Computed values

| Formula | Symmetry | Case | Method | Remark | Result | observed |
|---|---|---|---|---|---|---|
| hexagonal Sr3ZnGe3Si2 | P-62m | - | MACE-MPA-0 (machine-learned potential) | - | B_0 43 GPa | - |
| In3GaAsSb3 | R3m | - | MACE-MPA-0 (machine-learned potential) | without LO-TO splitting | highest Γ-point phonon frequency 197 cm-1 | - |
| tetragonal Ti2InZn | P4/mmm | - | HSE06 | - | calculated electronic band gap 0.00 eV | - |
| cubic Ru2Si | Fm-3m | - | LDA | - | electronic density of states near the Fermi level (within about 0.2 eV) 1.066 states/eV per atom; avg. Fermi velocity v_F 5.108 10⁵ m/s | - |
| stannite Cu2HgSiTe4 | - | - | vdW-DF-cx | - | formation energy from the elements 0.01 eV atom⁻¹ | - |
| cubic Ca2HgSi | Fm-3m | - | LDA | - | softest optical mode frequency at q = 0 (negative if unstable) 92.61 cm-1 | - |
| rhombohedral Y3InO6 | R3 | - | MACE-MPA-0 (machine-learned potential) | - | transverse acoustic velocity v_T in polycrystalline form 3.234 km s⁻¹; Debye temperature Θ_D from the average sound velocity 441.6 K | - |
| Sc2TiZn6 | P6/mmm | - | GGA-PBEsol | - | formation energy from the elements -0.31 eV atom⁻¹ | - |
| CdZn3W4O16 | P2 | - | GGA-PBEsol | - | G_VRH 46.79 GPa; Hill-averaged Young's modulus 126.9 GPa; Voigt-Reuss-Hill Poisson ratio ν_VRH 0.356; longitudinal sound velocity v_l (polycrystalline) 5.126 km s⁻¹; transverse acoustic velocity v_T in polycrystalline form 2.425 km s⁻¹ | - |
| ZrIrCu | Cmcm | - | HSE06 | - | formation energy from the elements -0.67 eV atom⁻¹ | - |
| orthorhombic Al3Ni2 | Immm | - | GGA-PBEsol | - | softest optical mode frequency at q = 0 (negative if unstable) 90.72 cm-1 | - |
| hexagonal Hf4InSnN2 | P-6m2 | - | r²SCAN | - | ρ_ab (phonon-limited, 300 K) 19.96 μΩ·cm; ρ_c (phonon-limited, 300 K) 57.28 μΩ·cm; electron-phonon coupling parameter 0.467; average distance an electron travels between collisions at room temperature 6.124 nm | - |
| Pt5Au | P4/mmm | -1.2% biaxial strain in the (001) plane | SevenNet-0 (machine-learned potential) | - | E_strained − E_unstrained 1.904 meV per atom; average in-plane normal stress (+ tensile, − compressive) -1.629 GPa | - |
| LuScS2F2 | Imma | - | LDA+SOC | - | electron effective mass 0.45 m_0 | - |
| cubic Ba2ScHfO6 | Fm-3m | - | r²SCAN | - | electronic density of states near the Fermi level (within about 0.2 eV) 0.698 states/eV per atom; G_VRH 83.67 GPa; Hill-averaged Young's modulus 210.9 GPa; elastic modulus C11 281.0 GPa; elastic modulus C12 79.66 GPa; elastic modulus C44 73.94 GPa | - |
| MgCdZn2Te4 | I-4 | - | SCAN | - | reciprocal of the direction-averaged inverse hole effective mass 0.258 m_0 | - |
| trigonal NaLi2LaBi2 | P-3m1 | - | r²SCAN | - | formation energy from the elements -0.88 eV atom⁻¹ | - |
| hexagonal La2O3 | P-3m1 | +1.5% uniaxial strain along [1-100] | r²SCAN | without LO-TO splitting | highest Γ-point phonon frequency 442 cm-1 | unstrained La2O3 (P-3m1): highest zone-centre phonon 408 cm⁻¹ (single crystal, Raman spectroscopy) |
| NiAs-type IrSn | - | - | PET-OMat-S (machine-learned potential) | without LO-TO splitting | highest Γ-point phonon frequency 168 cm-1 | - |
| monoclinic ordered K0.5Na0.5H2N | Pm | - | DD-RSH-CAM | - | calculated electronic band gap 5.42 eV | - |
| orthorhombic MgCuAl | Imma | under 20 GPa | GGA-PBEsol | - | electronic density of states near the Fermi level (within about 0.2 eV) 0.199 states/eV per atom | - |
| trigonal Ca3Cd2Cu2As4 | P-3m1 | -2.25% (11-20) biaxial strain | r²SCAN | - | softest optical mode frequency at q = 0 (negative if unstable) 50.78 cm-1 | - |
| orthorhombic LaMoN3 | Pmc21 | +0.8% uniaxial deformation along [010] | HSE06 | - | calculated smallest direct gap 2.300 eV | - |
| CsKRb2Te2 | P-3m1 | - | r²SCAN | - | Debye temperature Θ_D from the average sound velocity 117.9 K | - |